Calculated properties

Calculations on a Bi atom occupying a Si lattice site ($\mathrm{Bi_{Si}}$) in titanite-type CaAlSiO$_{4}$F (1/4 substitution) with DFT-LDA yield a theoretical maximum gap around the Fermi energy of 2.729 eV and a theoretical ε(lowest unoccupied) − ε(highest occupied) of 0.151 eV.

Calculations on a Ti atom occupying a Bi lattice site ($\mathrm{Ti_{Bi}}$) (site 2 of 3) in monoclinic Bi$_{3}$InSe$_{6}$ in No. 8 (1/9 substitution) with r2SCAN0 (remark: doubtful) yield a theoretical maximum gap around the Fermi energy of 1.799 eV. In the lab, Bi1.5In0.5Se3 (alloy, R-3m) shows a band gap of 0.6 eV (film, optical).

With PBEsol+D3, we obtain for a Sb atom occupying a Mg lattice site ($\mathrm{Sb_{Mg}}$) in tetragonal Mg$_{2}$CdZn$_{2}$Te$_{5}$ in No. 119 (1/6 substitution) (remark: doubtful: the cells may differ in a second way, such as a distortion that only some of them made, so their differences needn't come from the stated change) a theoretical maximum gap around the Fermi energy of 0.770 eV and a theoretical ε(lowest unoccupied) − ε(highest occupied) of 0.137 eV.

Calculations on a neutral Os-on-Li antisite (6-fold site) in Li4OsH6 in R-3c (44-atom cell) with HSE06 hybrid DFT yield a theoretical maximum gap around the Fermi energy of 1.223 eV, a theoretical ε(lowest unoccupied) − ε(highest occupied) of 0.963 eV, a net spin magnetisation per cell of 1 μB and a largest single-site spin moment (m$_{max}$) of 0.630 μB.

With rVV10, we obtain for tetragonal GaPSe$_{4}$ in No. 112 a theoretical maximum gap around the Fermi energy of 1.129 eV and a theoretical ε(lowest unoccupied) − ε(highest occupied) of 1.129 eV.

With DFT (PBEsol), we obtain for In substituting for Sn in BaCu2SnSe4 in Ama2 (1 in 4) a theoretical maximum gap around the Fermi energy of 0.503 eV and a theoretical ε(lowest unoccupied) − ε(highest occupied) of 0.000 eV. In experiments on undoped BaCu2SnSe4 (Ama2), the band gap is 1.8 eV.

With DFT (PBEsol), we obtain for a Sb atom occupying a Sn lattice site ($\mathrm{Sb_{Sn}}$) in trigonal TlSnGaF$_{6}$ in No. 143 (1/6 substitution) a theoretical maximum gap around the Fermi energy of 3.240 eV and a theoretical ε(lowest unoccupied) − ε(highest occupied) of 0.000 eV.

Calculations on SrCF in C2/m with r2SCAN meta-GGA yield a theoretical maximum gap around the Fermi energy of 3.951 eV and a theoretical ε(lowest unoccupied) − ε(highest occupied) of 3.951 eV.

With HSE06 hybrid DFT, we obtain for monoclinic MgCd$_{5}$S$_{4}$Te$_{2}$ in No. 8 a theoretical maximum gap around the Fermi energy of 1.724 eV and a theoretical ε(lowest unoccupied) − ε(highest occupied) of 1.724 eV.

With HSE06 hybrid DFT, we obtain for the neutral Ge vacancy ($\mathrm{V_{Ge}}$) in hexagonal Rb$_{2}$GeF$_{6}$ in No. 186 (36-atom simulation cell) (remark: doubtful: the cell, or its vacuum, may be too small for this result) a theoretical maximum gap around the Fermi energy of 3.792 eV, a theoretical ε(lowest unoccupied) − ε(highest occupied) of 3.792 eV, a net spin magnetisation per cell of 4 μB and a largest single-site spin moment (m$_{max}$) of 0.744 μB.

With PBEsol+D3(BJ), we obtain for a Mg atom occupying a Be lattice site ($\mathrm{Mg_{Be}}$) (site 2 of 2) in tetragonal Be$_{2}$SnSiAs$_{4}$ in No. 82 (1/10 substitution) a theoretical maximum gap around the Fermi energy of 0.736 eV and a theoretical ε(lowest unoccupied) − ε(highest occupied) of 0.736 eV.

Calculations on a neutral V-on-Li antisite (next to 4 Li, 4 N and 2 V) in Li7VN4 in P42/nmc (48-atom cell) with M08-SO (remark: doubtful) yield a theoretical maximum gap around the Fermi energy of 4.929 eV.

Calculations on a neutral Al-on-In antisite (site 1 of 2) in In2GaAl2As5 in Imm2 (30-atom cell) with HSE06 hybrid DFT yield a theoretical maximum gap around the Fermi energy of 1.406 eV and a theoretical ε(lowest unoccupied) − ε(highest occupied) of 1.406 eV.

Calculations on a Ca atom occupying a Sr lattice site ($\mathrm{Ca_{Sr}}$) (9-fold site) in BaSi2-type SrGe$_{2}$ (1/8 substitution) with evGW@r2SCAN yield a theoretical maximum gap around the Fermi energy of 0.921 eV and a theoretical ε(lowest unoccupied) − ε(highest occupied) of 0.921 eV.

Calculations on a Sb atom occupying a Zr lattice site ($\mathrm{Sb_{Zr}}$) in La$_{2}$Zr$_{2}$O$_{7}$ pyrochlore (1/8 substitution) with HISS yield a theoretical maximum gap around the Fermi energy of 4.122 eV, a theoretical ε(lowest unoccupied) − ε(highest occupied) of 1.313 eV, a net spin magnetisation per cell of 1 μB and a largest single-site spin moment (m$_{max}$) of 0.236 μB.

Calculations on GdNbO4 in C2/c with TM yield a theoretical maximum gap around the Fermi energy of 3.535 eV and a theoretical ε(lowest unoccupied) − ε(highest occupied) of 3.535 eV. When GdNbO4 (C2/c) is measured, the optical gap is 4.93 eV (from a fit that allows for excitons, at an unstated temperature, by diffuse reflectance, on a powder).